{"formula": "ordered Cs2Mg1.5Hg1.5Te4", "sg": "I222", "xc": "r2SCAN+rVV10", "density [g/cm³]": 5.49, "E_coh [eV per atom]": 2.64}
{"formula": "ZnLiNaGeSe4", "sg": "I-4", "xc": "r2SCAN+rVV10", "rigidity modulus [GPa]": 12.3, "modulus of elasticity [GPa]": 33}
{"formula": "CsNi2P2", "sg": "C2/m", "xc": "DFT-r2SCAN", "net spin moment [μ_B/atom]": 0.00}
{"formula": "Sc6O5", "sg": "C2/m", "xc": "DFT-r2SCAN", "density [g/cm³]": 4.37, "energy relative to competing phases [meV atom⁻¹]": 72, "E_coh [eV per atom]": 6.34, "density of states at the Fermi level [per eV per atom]": 0.47}
{"formula": "Al2SrAs2", "sg": "P63/mmc", "xc": "DFT-r2SCAN", "calculated smallest direct gap [eV]": 1.21}
{"formula": "W3Ta", "sg": "Fm-3m", "case": "spin-orbit: if heavy", "xc": "Ziman's formula (on r2SCAN's electron-phonon coupling, with PBEsol's spin-orbit correction)", "temperature coefficient of the phonon-limited resistivity at 300 K (r2SCAN, with any spin-orbit correction) [% per K]": 0.369}
{"formula": "Ga2BeO4", "sg": "I-42d", "case": "(101) facet", "xc": "DFT-r2SCAN", "remark": "may be polar", "surface formation energy [J m⁻²]": 2.22}
{"formula": "ordered MnGe0.25Si0.75", "sg": "P21", "case": "(100) facet", "xc": "DFT-r2SCAN", "surface formation energy [J m⁻²]": 1.56}
{"formula": "DyBO3", "sg": "R-3c", "case": "temperature: 300", "xc": "DFT-r2SCAN", "κ_L,c(300 K) from DFT (r2SCAN) + phonon BTE [W/mK]": 4.55}
{"formula": "TlCs2AsTe3", "sg": "P213", "case": "(310) facet", "xc": "r2SCAN+rVV10", "remark": "perhaps lowered by a distortion", "surface formation energy [J m⁻²]": 0.28}
{"formula": "Al3Ca2O6", "sg": "I-43m", "xc": "HSEsol", "calculated smallest direct gap [eV]": 1.91, "density [g/cm³]": 2.39, "energy relative to competing phases [meV atom⁻¹]": 73}
{"formula": "AlTh5Si2", "sg": "I4/mcm", "xc": "DFT-r2SCAN", "bulk modulus B_0 [GPa]": 68}
{"formula": "ordered Sn0.5Ge0.5Te", "sg": "Pm", "xc": "DFT-HSE06", "calculated bandgap [eV]": 0.25}
{"formula": "zavaritskite (BiOF)", "sg": "P4/nmm", "observed": "refractive index = 2.213 (zavaritskite, at 589 nm)", "xc": "r2SCAN, of the electrons alone, at long wavelengths", "birefringence magnitude": 0.198, "refractive index": 2.142}
{"formula": "BaFeN3", "sg": "Cmcm", "xc": "DFT-PBEsol", "volume per atom [A^3/atom]": 16.6}
{"formula": "Hf2As3", "sg": "P4/nmm", "case": "(001) surface", "xc": "r2SCAN+rVV10", "surface formation energy [J m⁻²]": 0.92}
{"formula": "PbCdB2O6", "sg": "R-3", "xc": "r2SCAN+rVV10", "net spin moment [μ_B/atom]": 0.00}
{"formula": "Ga2InN3", "sg": "Cc", "xc": "r2SCANh", "calculated bandgap [eV]": 2.04}
{"formula": "Al2ZnAs2Te", "sg": "Pmn21", "xc": "r2SCAN with the gap of HSE06, with independent particles", "largest principal refractive index at 633 nm": 3.08}
{"formula": "Hg7Se2", "sg": "P-4m2", "xc": "r2SCAN+rVV10", "density [g/cm³]": 10.85, "energy relative to competing phases [meV atom⁻¹]": 126, "E_coh [eV per atom]": 1.16, "density of states at the Fermi level [per eV per atom]": 0.43}
{"formula": "Ti2Ag5B2", "sg": "Pmmn", "xc": "DFT-r2SCAN", "formation enthalpy [eV per atom]": -0.35}
{"formula": "SrHfV2WO11", "sg": "Cc", "xc": "DFT-r2SCAN", "volume per atom [A^3/atom]": 14.9}
{"formula": "TiO", "sg": "I4/mmm", "observed": "TiO (phase not stated): density = 4.9 g/cm³", "xc": "r2SCAN+U", "density [g/cm³]": 5.00, "energy relative to competing phases [meV atom⁻¹]": 118}
{"formula": "In2Si2O7", "sg": "C2/m", "case": "temperature: 300", "xc": "DFT-r2SCAN", "κ_L,c(300 K) from DFT (r2SCAN) + phonon BTE [W/mK]": 10.58}
{"formula": "NiTiB", "sg": "Cmcm", "xc": "r2SCAN, Reuss's bound at 300 K", "bulk modulus (Reuss bound) at 300 K calculated with r²SCAN [GPa]": 209.6}
{"formula": "fcc Ag", "case": "(331) facet", "observed": "Ag (Fm-3m): mean surface energy = 1.14 J/m² (crystal-vapour)", "xc": "DFT-r2SCAN", "surface formation energy [J m⁻²]": 1.04}
{"formula": "Ir2MgP2", "sg": "P3221", "xc": "DFT-PBEsol", "rigidity modulus [GPa]": 22, "modulus of elasticity [GPa]": 62}
{"formula": "NaAlS2", "sg": "Pbca", "xc": "r2SCAN+rVV10", "density [g/cm³]": 2.18, "energy relative to competing phases [meV atom⁻¹]": 11, "E_coh [eV per atom]": 4.17}
{"formula": "ordered W0.5Mo0.5S2", "sg": "P-6m2", "observed": "W0.5Mo0.5S2 (alloy, P63/mmc): band gap = 1.4 eV (photoluminescence at ambient conditions)", "xc": "r2SCAN+rVV10", "calculated bandgap [eV]": 1.23}
{"formula": "WAuCuTe4", "sg": "Ama2", "xc": "strained cells' levels (r2SCAN, without spin-orbit coupling)", "DP constant for holes [eV]": 2.0}
{"formula": "Ba6HfTe4S6", "sg": "P-3", "case": "(11-20) surface", "xc": "r2SCAN+rVV10", "work function φ [eV]": 3.18}
{"formula": "Ti10O13N3", "sg": "Cm", "xc": "DFT-r2SCAN", "reflectance contrast between polarisations at 555 nm [points]": 10}